{"formula": "scandium monogermanide", "sg": "Cmcm, #63", "xc": "HSE06 hybrid DFT", "near-Fermi-level density of states (DOS, window half-width ≈ 0.4 eV) [states/eV per atom]": 0.386}
{"formula": "ordered InP0.4As0.6", "sg": "F222, #22", "case": "point defect S(As) (site 2 of 2), 1 out of 9", "xc": "r2SCAN+D3(BJ)", "remark": "doubtful: it includes the strain energy of another functional's geometry", "ΔE_sub [eV]": 0.13}
{"formula": "SrPdSi3", "sg": "I4mm, #107", "case": "(1 0 0) surface plane, 6.4 Å thick film", "xc": "optPBE-vdW", "remark": "doubtful: it includes the strain energy of another functional's geometry", "surface energy per unit area [J/m2]": 0.92}
{"formula": "WMoAs2Br2", "sg": "P3m1, #156", "case": "neutral point defect V(As) (next to 3 W), 24-atom host supercell, chemical potentials taken from the elemental phases", "xc": "MACE-MPA-0+D3(BJ) (machine-learned potential)", "E_form [eV]": 1.20}
{"formula": "SrPd2Sb", "sg": "Pnma, #62", "xc": "r2SCAN+SOC", "remark": "doubtful: it includes the strain energy of another functional's geometry", "enthalpy of formation [eV/atom]": -0.84}
{"formula": "WCr", "sg": "P4/nmm, #129", "case": "(0 0 1) surface plane, 6.0 Å thick film", "xc": "DFT-LDA", "remark": "doubtful: it includes the strain energy of another functional's geometry", "surface energy per unit area [J/m2]": 4.09}
{"formula": "Sr2MgS3", "sg": "P-3m1", "case": "neutral Mg vacancy, 24-atom cell, from the pure elements", "xc": "WC", "remark": "doubtful: it includes the strain energy of another functional's geometry", "E_form [eV]": 5.86}
{"formula": "HfTi2Se", "sg": "Cmcm", "xc": "DFT (PBEsol)", "near-Fermi-level density of states (DOS, window half-width ≈ 0.2 eV) [states/eV per atom]": 0.709, "modulus of rigidity (Hill average) [GPa]": 73.97, "Young's modulus (Voigt–Reuss–Hill average) [GPa]": 189.1, "VRH Poisson's ratio": 0.279, "polycrystalline longitudinal elastic wave velocity v_l [km s⁻¹]": 5.270, "transverse wave speed c_T in a polycrystalline solid [km s⁻¹]": 2.920}
{"formula": "Ba2UNiO6", "sg": "Fm-3m, #225", "xc": "r2SCAN meta-GGA", "largest single-site spin moment (m_max) [μB]": 1.621}
{"formula": "RbCrS2O8", "sg": "P-3", "case": "Se substituting for S, 1 in 6", "xc": "r2SCAN meta-GGA", "M_tot per cell [μB]": 9, "largest single-site spin moment (m_max) [μB]": 2.560}
{"formula": "SrCaF2", "sg": "R-3m", "xc": "DFT (PBEsol)", "remark": "doubtful: the average over energy may be far from the value at the Fermi level itself, and can even change the other way", "near-Fermi-level density of states (DOS, window half-width ≈ 0.4 eV) [states/eV per atom]": 0.333}
{"formula": "Cu2C2N2SeS", "sg": "Cm, #8", "xc": "r2SCAN meta-GGA", "volume [A^3/atom]": 18.2}
{"formula": "Cu4PdO8", "sg": "F-43m, #216", "xc": "WC", "net magnetization [μB/atom]": 0.00}
{"formula": "La3Bi2Se", "sg": "P-3m1, #164", "xc": "r2SCAN meta-GGA", "min. optical phonon freq. at Γ (imag. as negative) [1/cm]": 61.01}
{"formula": "BaAuSbTe3", "sg": "P21/m", "case": "(010) surface, 6.7 Å film", "xc": "HSE06 hybrid DFT", "computed lowest direct band-gap energy E_dir [eV]": 1.186}
{"formula": "Cd3ZnS3Te", "sg": "Cm", "case": "(010) surface, 10.3 Å film", "xc": "DFT (PBEsol)", "ionization potential [eV]": 5.66}
{"formula": "Pd6AuAg", "sg": "P4/mmm, #123", "case": "point defect Pt(Pd) (next to 4 Ag and 8 Pd), 1 out of 24", "xc": "r2SCAN meta-GGA", "near-Fermi-level density of states (DOS, window half-width ≈ 0.4 eV) [states/eV per atom]": 1.056}
{"formula": "FeRh3Al2", "sg": "P4/mmm, #123", "case": "point defect Ni(Fe), 1 out of 4", "xc": "DFT (PBEsol)", "ΔE_sub [eV]": 0.08}
{"formula": "ZnO2", "sg": "Pa-3", "case": "(001) surface, 4.9 Å film", "observed": "ZnO2 (Pa-3): band gap 4.6 eV (nanostructure, optical absorption)", "xc": "DFT (PBEsol)", "computed energy gap [eV]": 1.92}
{"formula": "calcium indate", "sg": "Cmcm, #63", "observed": "CaIn2O4 (orthorhombic, Pnma): band gap 3.88 eV (powder, diffuse reflectance)", "xc": "PBE0-1/3", "computed energy gap [eV]": 4.76}
{"formula": "Rb2CdZn2S4", "sg": "C2/m, #12", "case": "(0 1 0) surface plane, 7.7 Å thick film", "xc": "HSE06 hybrid DFT", "surface energy per unit area [J/m2]": 0.46}
{"formula": "Ca3MoO6", "sg": "R-3, #148", "case": "point defect Ta(Mo) (site 2 of 2), 1 out of 4", "xc": "r2SCAN meta-GGA", "length of lattice vector a [angstrom]": 9.385, "lattice parameter c [angstrom]": 10.96, "⟨d_NN⟩ (dopant site, 6-fold coordination) [angstrom]": 1.996, "ΔV/V (per-atom volumes) [%]": 0.984}
{"formula": "Tl5Cl3Br2", "sg": "C2/m", "xc": "DFT (PBEsol)", "min. optical phonon freq. at Γ (imag. as negative) [1/cm]": 20.37}
{"formula": "GaAsS3Se", "sg": "P1", "case": "neutral Se-on-S antisite (site 2 of 3), 36-atom cell, from the pure elements", "xc": "WC", "remark": "doubtful: it includes the strain energy of another functional's geometry", "E_form [eV]": 0.16}
{"formula": "Y8C4Bi", "sg": "C2/m", "case": "neutral Y interstitial, 26-atom cell, from the pure elements", "xc": "r2SCAN+SOC", "remark": "doubtful: it includes the strain energy of another functional's geometry", "E_form [eV]": 3.25}
{"formula": "Fe2Co2Al", "sg": "R-3m, #166", "case": "(10-11) surface plane, 9.9 Å thick film", "xc": "TM", "workfunction [eV]": 4.14}
{"formula": "PtNiF2", "sg": "R-3m", "xc": "HSE06 hybrid DFT", "computed energy gap [eV]": 0.00}
{"formula": "ScIn3GaN5", "sg": "Imm2", "case": "(100) surface, 6.9 Å film", "xc": "r2SCAN meta-GGA", "avg. NN distance r_NN [angstrom]": 2.045, "z_max − z_min of the slab's atomic positions [angstrom]": 6.726, "separation of the closest pair of atoms [angstrom]": 1.902}
{"formula": "CrCo5Al4", "sg": "P4/mmm, #123", "xc": "HSEsol", "net magnetization [μB/atom]": 0.42}
{"formula": "Ti6CuGa2", "sg": "P-62m, #189", "xc": "HSE12", "computed energy gap [eV]": 0.00}
{"formula": "MgNi4Ag4", "sg": "I4/mmm", "xc": "DFT (PBEsol)", "near-Fermi-level density of states (DOS, window half-width ≈ 0.4 eV) [states/eV per atom]": 1.097, "spin polarisation in the vicinity of the Fermi level [%]": -14.77, "largest single-site spin moment (m_max) [μB]": 0.150}
{"formula": "Mg2SiO4", "sg": "P-3m1", "case": "Br substituting for O (site 1 of 2), 1 in 24", "xc": "optB86b-vdW", "remark": "doubtful: it includes the strain energy of another functional's geometry", "ΔE_sub [eV]": 9.72}